body-centered cubic Nb was studied in GFN1-xTB (tight binding), where its energy difference ΔE with respect to the P6/mmm phase equals -129.9 meV/atom.
Within PBE, chalcopyrite ZnSiAs2 ((100) in-plane biaxial strain of -2%) is found to have a directionally averaged hole effective mass (harmonic mean) of 0.158 m0.
Ba3NP in Pm-3m was studied in PBEsol, where its ρ equals 4.918 g cm⁻³, its average nearest-neighbor distance equals 2.904 Å, its lattice parameter a equals 5.364 Å and its average nearest-neighbor distance at the 2-coordinate Ba site equals 2.682 Å.
defect chalcopyrite CdGa2Se4 in I-4 was studied in PBE+D3, where its bulk elastic modulus equals 37 GPa. Experiment gives CdGa2Se4 (I-4) a bulk modulus of 42 GPa (defect chalcopyrite, high-pressure X-ray diffraction).
rhombohedral AgBiO2 in R-3m ((0001) in-plane biaxial strain of +1.5%) was studied in B3LYP+SOC, where its calculated minimum direct energy gap equals 3.274 eV.
tetragonal La2NiS4 in I4/mmm was studied in MACE-MPA-0 (machine-learned potential), where its volume equals 22.7 Å3/atom.
Within PBEsol, Mn3Fe4Co in C2/m (+2% uniaxial strain along [100], other dimensions held) (remark: doubtful) is found to have a net magnetization of 1.70 μB per atom.
Within PBEsol, monoclinic Si2GeO6 in C2 is found to have a volume of 13.1 Å3/atom.